compound  symmetry  functional  remark  formation energy [eV per atom]  experiment
monoclinic Cd2Rb2OSe2  C2/m  r2SCAN  -  -1.18  -
GaSb  P42/mnm  LDA  -  -0.06  GaSb (F-43m): formation enthalpy = -41.9 kJ/mol
tetragonal SrCuPdGa2 intermetallic  I-4m2  PBEsol  -  -0.49  -
hexagonal lutetium copper oxide LuCuO2  P63/mmc  PBEsol  -  -2.38  -
Bi2S2Te  C2/m  PBEsol  doubtful: it includes the strain energy of another functional's geometry  -0.27  -
CdHgC4N4SeS3  P1  PBEsol  -  0.23  -
Mg4ZnS2Se3  Imm2  PET-OMat-S (machine-learned potential)  -  -1.19  -
HfMoC2  P63/mmc  LDA  doubtful: it includes the strain energy of another functional's geometry  -0.64  -